Compound; Symmetry; System; Functional; Remark; Result
CaBe5N4; I-4; -; r2SCAN meta-GGA; -; volume 7.7 Å^3/atom
orthorhombic Bi2Se3; Pnma; metal: Li; r2SCAN+rVV10; -; "reductive stability limit versus lithium metal 1.85 V; Q_red (first step, Li uptake) 61 mAh/g"
ScPt2In2; Pmmn; (100) surface; r2SCAN meta-GGA; -; surface energy γ 1.11 J/m²
LaNi2Ge2; I4/mmm; -; r2SCAN meta-GGA; -; magnetization M 0.00 μB/atom
Al2SnO4; Cm; -; r2SCAN meta-GGA; -; formation energy per atom -2.59 eV/atom
KCoGa6(101) surface; P4/mmm; -; r2SCAN+rVV10; -; workfunction 3.84 eV
Be6SiCl4F12(310) surface; I-43m; -; r2SCAN meta-GGA; -; surface energy γ 0.60 J/m²
NbReO6; P21; -; r2SCAN+rVV10; -; "mass density 6.34 g/cm3; ΔE vs. competing phases 85 meV per atom; atomization energy per atom 6.11 eV/atom"
YCo3Ni2; P6/mmm; -; r2SCAN meta-GGA; -; "highest magnetic moment on any atom 1.87 μB; magnetization 0.82 T; absolute DOS spin polarization at EF 68 %; ferromagnetic stabilization energy relative to the lowest competing magnetic order 26 meV per magnetic atom"
K2Ca(SO4)2; R-3m; ion: Mn2+, site: Ca; a hybrid's calculation of manganese's light (HSE06 ΔSCF on r2SCAN+U's structure, scaled to measurement); -; Mn²⁺ emission energy 2.27 eV
Na8GdGa4AlGe6O24(BH4)2; P-4; -; r2SCAN meta-GGA; -; formation energy per atom -1.76 eV/atom
MgCo10Zn4Si5(001) surface; P4/m; slab: large; learned potential, on a structure that it relaxed and DFT didn't; -; MLIP adsorption energy of H (MLIP-relaxed structure, no DFT relaxation) -0.46 eV
AgVF6; C2/m; -; r2SCANh; -; "theoretical Eg^dir 1.95 eV; mass density 3.91 g/cm3; ΔE vs. competing phases 7 meV per atom"
CuZn3Zr4N8; Cm; -; r2SCAN meta-GGA; -; formation energy per atom -1.00 eV/atom
ScCoSi; Pnma; -; r2SCAN meta-GGA; -; "mass density 4.92 g/cm3; ΔE vs. competing phases 46 meV per atom; atomization energy per atom 5.21 eV/atom; density of states at the Fermi level 0.51 per eV per atom"
Ba3Lu3H2O6F; C2; -; r2SCAN meta-GGA; -; "mass density 7.37 g/cm3; ΔE vs. competing phases 12 meV per atom; atomization energy per atom 5.82 eV/atom"
Sr8Ca7PdO16; P-1; -; r2SCAN meta-GGA; -; volume 15.5 Å^3/atom
AcMg3Sb3; R-3; -; HSE06 hybrid DFT; -; theoretical energy band gap 1.36 eV
SrNd2Ga2O7; P21/c; -; r2SCAN meta-GGA; -; bulk modulus B0 101 GPa
Sr3Pt2O7; Cmc21; -; r2SCAN meta-GGA; -; magnetization M 0.00 μB/atom
ScInB; P-3m1; -; r2SCAN meta-GGA; -; "mass density 5.67 g/cm3; ΔE vs. competing phases 135 meV per atom; atomization energy per atom 4.76 eV/atom; density of states at the Fermi level 0.64 per eV per atom"
Mg4As2O; R-3; (10-11) surface; r2SCAN+rVV10; may be polar; surface energy γ 0.76 J/m²
Sc2O2Te; P21/m; -; r2SCAN+rVV10; -; volume 16.9 Å^3/atom
Sr3InNb8O16; P21/m; -; r2SCAN meta-GGA; -; magnetization M 0.00 μB/atom
Mg5Ta4O15; P1; -; DFT (PBEsol); -; magnetization M 0.00 μB/atom
Sr2BiRuO6; C2/m; -; HSE06 hybrid DFT; -; theoretical Eg^dir 1.34 eV
W2As4S7; R3; -; HSE06 hybrid DFT; -; theoretical Eg^dir 2.17 eV
Dy10TiSi9O34; Cm; -; HSE06 hybrid DFT; 4f levels left out; theoretical energy band gap 5.02 eV
Ti3Al7Si2; Immm; -; r2SCAN meta-GGA; -; formation energy per atom -0.43 eV/atom
Ta3Ni11H2Te2; I4/mmm; no spin; r2SCAN meta-GGA; -; "mass density 10.24 g/cm3; atomization energy per atom 4.89 eV/atom; density of states at the Fermi level 0.557 per eV per atom"
Ba16CuAl6NbSb8S40; P1; -; HSEsol; -; volume 26.3 Å^3/atom
CuSc3O6; R3; -; r2SCAN meta-GGA; the magnetic order is undecided; "highest magnetic moment on any atom 1.02 μB; magnetization 0.21 T; ferromagnetic stabilization energy relative to the lowest competing magnetic order 0.0 meV per magnetic atom"